Simulation summary

With PBE+D3(BJ), we obtain for Hg6Si2O7 (C2/m) (-0.8% uniaxial strain along [100]) a directionally averaged hole effective mass (harmonic mean) of 0.758 m0, an elastic strain energy of 0.501 meV per atom and an applied uniaxial stress (σ > 0 for tension) of -1.113 GPa.
Calculations on GaLiBr4 (Cmmm) with LDA (VWN) yield a directionally averaged hole effective mass (harmonic mean) of 1.035 m0.
With DFT-PBEsol, we obtain for Nb2ScLaO8 (I-4) (+3% uniaxial strain along [001], other dimensions held) (remark: doubtful) a directionally averaged hole effective mass (harmonic mean) of 1.712 m0.
With DFT-r2SCAN, we obtain for scheelite-type TcAgO4 (I4_1/a) (+3% uniaxial strain along [001]) (remark: doubtful) a directionally averaged hole effective mass (harmonic mean) of 2.107 m0.
With DFT-PBE, we obtain for ordered W0.5Mo0.5O3 (P2_1) a directionally averaged hole effective mass (harmonic mean) of 1.664 m0.
Calculations on TiSiC2 (P6_3mc) (+1.5% biaxial strain in the (0001) plane) with DFT-PBEsol yield a directionally averaged hole effective mass (harmonic mean) of 0.743 m0, an elastic strain energy of 4.704 meV per atom and an avg. in-plane stress (+ = tension) of 4.641 GPa.
Calculations on CaCN2 (R-3m) (+1.2% uniaxial strain along [11-20]) with SCAN yield a directionally averaged hole effective mass (harmonic mean) of 0.864 m0, an elastic strain energy of 0.463 meV per atom and an applied uniaxial stress (σ > 0 for tension) of 0.960 GPa.
Calculations on CuGaCl4 (Cmmm) (at 6 GPa) with MS2 (remark: doubtful) yield a directionally averaged hole effective mass (harmonic mean) of 2.158 m0.
Calculations on CaSr2F6 (Immm) (at 10 GPa) with PBE+D4 (remark: doubtful) yield a directionally averaged hole effective mass (harmonic mean) of 2.315 m0.
With vdW-DF-cx, we obtain for NbTaLiAgO6 (R3) (remark: doubtful) a directionally averaged hole effective mass (harmonic mean) of 1.880 m0.
With DFT-PBE, we obtain for BAlP2 (P3m1) a directionally averaged hole effective mass (harmonic mean) of 0.410 m0.
Calculations on TiSnPb2O6 (Pmm2) with DFT-r2SCAN yield a directionally averaged hole effective mass (harmonic mean) of 0.637 m0.
With DFT (LDA), we obtain for SnGeSi2O8 (C2) (+2.4% biaxial strain in the (100) plane, other dimensions held) (remark: doubtful: it relaxed to a cell whose proportions differ from the given one's by over 8%) a directionally averaged hole effective mass (harmonic mean) of 3.010 m0, an elastic strain energy of 3.068 meV per atom and an avg. in-plane stress (+ = tension) of 1.530 GPa.
With DFT-PBEsol, we obtain for CdZnTe2 (P3m1) (-0.8% biaxial strain in the (0001) plane) a directionally averaged hole effective mass (harmonic mean) of 0.203 m0, an elastic strain energy of 1.242 meV per atom and an avg. in-plane stress (+ = tension) of -0.712 GPa.
With DFT-r2SCAN, we obtain for AgRbO (I4/mmm) (-1.5% biaxial strain in the (100) plane, other dimensions held) (remark: doubtful) a directionally averaged hole effective mass (harmonic mean) of 3.773 m0.
Experimentally, WS2 (single layer, P63/mmc) has a hole mass of 0.39 m_e (monolayer, film, 300 K, parabolic fit of ARPES bands). Calculations on WS2 (P6_3/mmc) (+1.5% uniaxial strain along [1-100], other dimensions held) with PBE+D3(BJ) yield a directionally averaged hole effective mass (harmonic mean) of 0.614 m0, an elastic strain energy of 2.926 meV per atom and an applied uniaxial stress (σ > 0 for tension) of 3.658 GPa.
With DFT-PBEsol, we obtain for InAuS3 (Cc) (+0.75% biaxial strain in the (001) plane) (remark: doubtful) a directionally averaged hole effective mass (harmonic mean) of 1.417 m0.
Calculations on ScGa3In2N6 (P3m1) (on the lattice of In2Ga3AlN6) with DFT-PBEsol yield a directionally averaged hole effective mass (harmonic mean) of 0.544 m0.
Calculations on CaNa2H2Cl2 (P4/mmm) with DFT (LDA) yield a directionally averaged hole effective mass (harmonic mean) of 0.972 m0.
With DFT-PBEsol, we obtain for Ge4N4OS (Cm) a directionally averaged hole effective mass (harmonic mean) of 2.084 m0.
With PBE+D3(BJ), we obtain for Mo2W2S7Se (P3m1) (-2% biaxial strain in the (0001) plane) a directionally averaged hole effective mass (harmonic mean) of 1.023 m0, an elastic strain energy of 13.43 meV per atom and an avg. in-plane stress (+ = tension) of -6.139 GPa.
Calculations on K2Te (Fm-3m) (+2.25% shear strain between [001] and [110]) with DFT (LDA) (remark: doubtful) yield a directionally averaged hole effective mass (harmonic mean) of 6.391 m0.
Calculations on ordered In0.5Ga0.5S (P-6m2) with r²SCAN+D3(BJ) yield a directionally averaged hole effective mass (harmonic mean) of 0.411 m0.
With DFT-PBEsol, we obtain for Sr2HfTiO6 (P4/mmm) (-1.5% biaxial strain in the (100) plane) a directionally averaged hole effective mass (harmonic mean) of 1.204 m0, an elastic strain energy of 6.961 meV per atom and an avg. in-plane stress (+ = tension) of -5.706 GPa.